Simulation summary

hybrid DFT (HSE06) predicts that In5P3As2 (space group R3m) has a calculated minimum direct energy gap of 0.884 eV. Measurements on In5P3As2 (alloy, F-43m) find a band gap of 0.93 eV (film, 4 K, photoluminescence).